DFT results

Formula & Symmetry & System & Method & Remark & Result & observed \\
\hline
Bi4O4Cl3Br & Amm2 & sheet, 1 layer & r2SCAN+D4 & - & computed minimum direct energy gap 3.110 eV & - \\
CaGa2As2 & R-3m, No. 166 & (11-20) facet, 4.0 Å thick film & r2SCAN & doubtful: it includes the strain energy of another functional's geometry & surface energy γ 0.65 J/m² & - \\
PdNi3 & - & (110) slab, ≈8-Å-thick layer, film plane {111} in the underlying cubic frame, outermost Pd exchanged for Au & PBEsol & - & vacuum work function 5.32 eV & - \\
ZrGeO4 & - & (001) film, about 10 Å thick, with S for the outermost O & r2SCAN & - & IP 6.28 eV & - \\
matlockite-type BaFCl & - & - & PBE0@PBE & - & computed minimum direct energy gap 7.659 eV & - \\
Mg10AlIn3 & Cm & - & PET-MAD-S 1.6 (machine-learned potential) & - & bulk modulus 43 GPa & - \\
MgZn2O3 & P3m1 & neutral O vacancy (next to 4 Zn), under +0.75% of biaxial strain in the (0001) plane ({111} on the underlying cubic axes), 24-atom cell, from the pure elements & PBE & - & formation energy 3.80 eV & - \\
ZrTiO4 & Pc & (010) surface, 14.9 Å film & PBEsol & - & average distance from each atom to its closest neighbor 1.911 angstrom; film thickness (nucleus to nucleus) 14.55 angstrom; shortest interatomic distance 1.768 angstrom & - \\
aluminium chloride & C2/m, No. 12 & neutral interstitial Li, in-plane strain: +2.4% biaxial, plane: (001), cell size: 32 atoms, μ_Cl at the Cl-rich limit & r2SCAN+rVV10 & doubtful: it includes the strain energy of another functional's geometry & formation energy 0.79 eV & - \\
HfNbCN & R3m, No. 160 & (11-20) facet, 6.3 Å thick film & rev-vdW-DF2 & doubtful: it includes the strain energy of another functional's geometry & surface energy γ 3.43 J/m² & - \\
Mg2ZnPd & Fm-3m & (110) surface, 4.6 Å film & r2SCAN & - & vacuum work function 3.71 eV & - \\
CdZnS2 & P3m1 & neutral Zn vacancy, 36-atom cell & HSEsol & - & computed largest spacing between adjacent energy levels near the Fermi level 1.976 eV; computed ε(lowest unoccupied) − ε(highest occupied) 0.251 eV; maximum site-projected spin moment 0.189 μ_B & - \\
B1 indium nitride & - & (001) facet, 16.3 Å thick film & WC & - & electronic density of states near the Fermi level (within about 0.2 eV) 0.054 states/eV per atom & - \\
InGaBiI & P63mc, No. 186 & (10-10) facet, 8.8 Å thick film & PBE & - & average distance from each atom to its closest neighbor 2.953 angstrom; film thickness (nucleus to nucleus) 7.197 angstrom; shortest interatomic distance 2.829 angstrom & - \\
CaMgHf2P4 & P4/mmm, No. 123 & neutral Ca self-interstitial, relative to the pure elements, supercell of 32 atoms & r2SCAN & - & formation energy 0.92 eV & - \\
antimony sulfide & R-3m, No. 166 & 2D slab, 2L & r2SCAN & - & computed energy band gap 0.64 eV & bulk Sb2S3 (orthorhombic, Pnma): band gap = 1.7 eV (300 K) \\
Ni2GeSi & P21/m, No. 11 & - & PBEsol & - & electronic density of states near the Fermi level (within about 0.4 eV) 0.324 states/eV per atom & - \\
Hf2V2GeSi & P4mm, No. 99 & Mo substitutional on vanadium, substitution level 1/8 & optB86b-vdW & doubtful: it includes the strain energy of another functional's geometry & substitutional energy 0.18 eV & - \\
GaAlIn3Sb5 & Cm, No. 8 & - & r2SCAN & - & formation energy -0.24 eV atom⁻¹ & - \\
Ga5AlSb6 & Pm, No. 6 & - & LDA & - & D_calc 5.480 g/cc; average distance from each atom to its closest neighbor 2.622 angstrom; cell parameter a 7.417 angstrom; lattice constant b 4.306 angstrom; c-axis lattice parameter 10.49 angstrom; angle between the a and c axes of the conventional cell 90.16 degrees & - \\
MgZnO2 & P3m1 & - & HSE06@PBE & - & computed energy band gap 3.31 eV & MgZnO2 (alloy, P63mc): band gap = 4.5 eV (film) \\
Sn5SSe9 & P3m1, No. 156 & Cl substitutional on Se (site 8 of 9), substitution level 1/27 & PBE+D3(BJ) & - & computed largest spacing between adjacent energy levels near the Fermi level 0.282 eV; computed ε(lowest unoccupied) − ε(highest occupied) 0.000 eV & - \\
Sn3GeSe4 & Pm-3m, No. 221 & - & LDA & - & volume 24.4 A^3/atom & - \\
NiAs-type chromium monotelluride & - & (11-20) facet, 8.1 Å thick film & PBEsol & - & average distance from each atom to its closest neighbor 2.693 angstrom; film thickness (nucleus to nucleus) 6.371 angstrom; shortest interatomic distance 2.666 angstrom & - \\